DFT results

ordered Si0.5Ge0.25Sn0.25 [Pmm2, No. 25], biaxially strained by +3% in the (001) plane, cell otherwise fixed | GGA-PBE (remark: without LO-TO splitting) | highest-frequency Γ mode without LO–TO splitting: 386 cm^-1
Cu2Fe2PAs [P4mm, No. 99] | r²SCAN | electronic DOS in a window of about ±0.2 eV centered on the Fermi energy: 0.687 states/eV per atom | DOS spin polarization near EF: 12.08 % | highest spin moment of any atom: 2.427 Bohr magnetons
chromium disilicide (CrSi2) [Fm-3m, No. 225] | r²SCAN | net spin moment: 1.05 Bohr magnetons per atom
Cd5HgS6 [P3m1, No. 156] | GGA-PBEsol | ΔHf: -0.57 eV per atom
WTiIr2Co4 [Amm2, No. 38] | GGA-PBEsol | ΔHf: -0.34 eV per atom
β-SbO2 [C2/c], +1.6% uniaxial strain along [001], other dimensions held | HSE06@PBE | computed Eg: 3.25 eV; vs measured: unstrained SbO2 (Pna21): band gap = 3.26 eV (powder, UV-vis absorption at room temperature)
ordered Mo0.25W0.75O2, free-standing 2D crystal | HSEsol | computed min. direct gap: 2.680 eV
HfRuN2 [P4/mmm, No. 123] | RPBE | ΔHf: -0.38 eV per atom